PET-OMat-S (machine-learned potential) predicts that yttrium oxyorthogermanate (No. 15) (-2.4% (100) biaxial strain) has a volume of 14.1 Å³/atom. In the lab, unstrained Y2GeO5 (C2/c) shows a volume of 14.09 Å³/atom (300 K, diffraction).